compound & space group & system & lab value & functional & elastic constant C$_{44}$ [GPa] & Poisson's ratio from the Hill-averaged bulk and shear moduli & polycrystalline longitudinal sound velocity [km/s] & aggregate shear-wave velocity V$_{S}$ [km/s] & Debye temperature from elastic constants [K] \\
\hline
ZrN & P-62m & on the lattice of ZrO & unstrained ZrN (Fm-3m): Poisson's ratio 0.25, Debye temperature 515 K (calorimetric, heat capacity) & MACE-MPA-0 (machine-learned potential) & 83.15 & 0.337 & 6.917 & 3.432 & 485.9 \\